Calculated properties

Within HSE06, ordered GaAs0.5P0.5 [P-4m2] (3/3 superlattice) is found to have a calculated band gap of 2.00 eV. As measured, GaAs0.5P0.5 (alloy, F-43m) has a band gap of 2.0 eV (300 K). Within r2SCAN, La3O4Br [P4/mmm] is found to have a lowest zone-centre optic mode frequency (negative when imaginary) of 30.39 1/cm, a relative permittivity ε_r (electronic contribution, averaged over directions) of 4.076, a mean long-wavelength refractive index of 2.019 and an extraordinary minus ordinary refractive index of -0.156. Within PET-OMAD-S (machine-learned potential), inverse spinel dicadmium stannate [Imma] is found to have an atomic volume of 14.0 Å³/atom. Experimentally, Cd2SnO4 (Pbam) has a volume of 12.51 Å³/atom (diffraction). AlVO4 (aluminium orthovanadate) [C2/m] was studied in WC (remark: doubtful: it includes the strain energy of another functional's geometry), where its ΔE_f equals -2.73 eV per atom.